Calculations on HfSiS [P4/nmm] with PBEsol yield a length of lattice vector a of 3.504 angstrom, a c-axis length of 7.938 angstrom, a density of 8.133 g cm⁻³, a mean nearest-neighbour distance of 2.579 angstrom and an avg. distance from S to its 5 NNs of 2.656 angstrom. In experiments on HfSiS (P4/nmm), a = 3.52, c = 8 Å (tetragonal PbFCl type).

With SG4, we obtain for a neutral P vacancy (VP) (site 2 of 3) in La$_6$P$_5$S [C2/m, #12] (calculated in a cell of 36 atoms) an electronic DOS in a window of about ±0.4 eV centered on the Fermi energy of 0.348 states/eV per atom.

With LDA, we obtain for a neutral interstitial Li atom (Li$_\text{i}$) in PbGe$_2$Br$_6$ [R$\bar{3}$m, #166] (calculated in a cell of 36 atoms) (remark: doubtful) a total magnetization of the cell of 0.002 μ_B and a largest atomic spin magnetic moment of 0.000 μ_B.

Calculations on Cu$_3$Ge [Pm$\bar{3}$m, #221] with r²SCAN yield an electronic DOS in a window of about ±0.4 eV centered on the Fermi energy of 0.318 states/eV per atom.

With HSE06, we obtain for a Ga-on-In substitution (GaIn) in ZrRhNiIn [F$\bar{4}$3m, #216] (on 1 of 8 sublattice sites) (remark: doubtful: it includes the strain energy of another functional's geometry) a ΔE$_{sub}$ of -0.4 eV.

With r²SCAN, we obtain for Sc$_6$Sb$_5$Se [C2/m, #12] an average volume per atom of 25 Å³ per atom.

Calculations on a neutral O vacancy (4-fold site) in K2Pb2Ge2O7 [P-3] (26-atom cell, from the pure elements) with SevenNet-l3i5 (machine-learned potential) yield a formation energy of 3.3 eV.

Calculations on a neutral interstitial F atom (F$_\text{i}$) in MnIn$_2$SnO$_6$ [R$\bar{3}$, #148] (calculated in a cell of 30 atoms) with r²SCAN (remark: not the ground state; doubtful: the cells may differ in a second way, such as a distortion that only some of them made, so their differences needn't come from the stated change) yield a displacement d$_{max}$ of the most displaced host atom of 1.226 angstrom.

With r²SCAN, we obtain for neutral antisite Zn on the Rh sublattice (ZnRh) in ScRhZn$_4$ [F$\bar{4}$3m, #216] (24-atom cell, μ$_i$ = μ$_i$(pure element)) a formation energy of 3.0 eV.

Calculations on GeSbTe$_3$ [R$\bar{3}$, #148] with HSE06+D3 yield a length of lattice vector a of 7.237 angstrom, a c-axis length of 21.63 angstrom, a density of 5.861 g cm⁻³, a mean nearest-neighbour distance of 2.648 angstrom and a mean interlayer distance of 7.209 angstrom.

With MACE-MPA-0 (machine-learned potential), we obtain for YScIr [P$\bar{6}$2m, #189] a bulk modulus B$_0$ of 93 GPa.

Calculations on an atomically thin sheet of Ta$_4$WSe$_{10}$ [Cm, #8] (1 ML) with r2SCAN+D3(BJ) yield a cleavage energy of 0.5 J/m2.

Calculations on a (110)-oriented Ba$_3$Ag$_5$ surface [Cmcm, #63] (t$_{film}$ = 8.9 Å) with r²SCAN yield an electronic DOS in a window of about ±0.2 eV centered on the Fermi energy of 0.547 states/eV per atom.

With PBEsol+D3(BJ), we obtain for an atomically thin sheet of AgGaP$_2$S$_6$ [C2, #5] (1 ML) a CBM depth below vacuum of 4.4 eV.

Calculations on a (11$\bar{2}$0)-oriented SrAuP surface [P6$_3$/mmc, #194] (t$_{film}$ = 8.6 Å) with HSE06 yield a CBM depth below vacuum of 2.8 eV.

With MGGAC, we obtain for a neutral Pd vacancy (VPd) in PdCu$_6$ [R$\bar{3}$m, #166] (calculated in a cell of 28 atoms) an electronic DOS in a window of about ±0.4 eV centered on the Fermi energy of 0.289 states/eV per atom.

Calculations on a (100)-oriented NaAg$_4$Cl$_5$ surface [I4/mmm, #139] (t$_{film}$ = 7.7 Å) with r²SCAN yield a surface energy per unit area of 0.4 J/m2.

Calculations on a (001) film of NiSi (about 8 Å thick) with r²SCAN yield a vacuum work function of 4.4 eV.

Calculations on MgPbF6 [R-3] with HSE12 yield a calculated energy gap of 6.1 eV.

With EV93, we obtain for a La-on-Nb substitution (LaNb) (12-fold site) in Nb$_5$Te$_4$ [I4/m, #87] (on 1 of 15 sublattice sites) an electronic DOS in a window of about ±0.4 eV centered on the Fermi energy of 0.684 states/eV per atom.

Calculations on a (111)-oriented Cs$_2$NpBr$_6$ surface [Fm$\bar{3}$m, #225] (t$_{film}$ = 19.0 Å) with PBEsol+U+D3(BJ) (remark: doubtful) yield a vacuum work function of 5.9 eV.

Calculations on a (001)-oriented TaNb$_2$W$_8$ surface [C2/m, #12] (t$_{film}$ = 20.6 Å) with N12 yield an electronic DOS in a window of about ±0.2 eV centered on the Fermi energy of 0.630 states/eV per atom.

With r²SCAN, we obtain for a neutral B vacancy (VB) in a sheet of BSe (calculated in a cell of 36 atoms) (remark: doubtful) a total magnetization of the cell of 0.333 μ_B and a largest atomic spin magnetic moment of 0.065 μ_B.

Calculations on ordered Sn$_{0.5}$Ge$_{2.5}$C [Cm, #8] with r²SCAN yield a length of lattice vector a of 12.04 angstrom, a length of lattice vector b of 3.708 angstrom and a c-axis length of 6.505 angstrom.

With WC, we obtain for CdGa$_2$SiAs$_4$ [I$\bar{4}$2m, #121] an average volume per atom of 23 Å³ per atom.

Calculations on a (100)-oriented Mn$_2$AlSi surface [I4/mmm, #139] (t$_{film}$ = 3.7 Å) with PBEsol yield a largest atomic spin magnetic moment of 2.587 μ_B.

Calculations on a (110)-oriented Sr$_3$MgIn$_2$ surface [P4/mmm, #123] (t$_{film}$ = 11.5 Å) with r2SCAN+SOC yield a vacuum work function of 2.8 eV.

With r²SCAN, we obtain for neutral antisite Au on the Ni sublattice (AuNi) in Ca$_2$NiAuN [P4/mmm, #123] (calculated in a cell of 30 atoms) a mean radial displacement of the defect's first coordination shell (positive outward) of 0.188 angstrom and a displacement d$_{max}$ of the most displaced host atom of 0.188 angstrom.

With HSE06, we obtain for the (11-20) surface of Hf2ZrSiC4 [P3m1] (8.7 Å film) a calculated energy gap of 1.5 eV.

Calculations on MoP [Pnma, #62] with MACE-MPA-0 (machine-learned potential) yield a bulk modulus B$_0$ of 231 GPa. When MoP (WC-type hexagonal, P-6m2) is measured, the bulk modulus is 213 GPa (powder, 300 K, high-pressure synchrotron XRD).

With HSE06, we obtain for a (100)-oriented HfMo$_2$Ga$_2$ surface [P4/mbm, #127] (t$_{film}$ = 10.3 Å) (remark: doubtful: it includes the strain energy of another functional's geometry) a surface energy per unit area of 2.8 J/m2.

Calculations on a neutral Al-on-Ti antisite in TiPt2Al [P4/mmm] (under -1% of biaxial strain in the (001) plane, 48-atom cell, from the pure elements) with HSE06 (remark: doubtful: it includes the strain energy of another functional's geometry) yield a formation energy of 0.4 eV.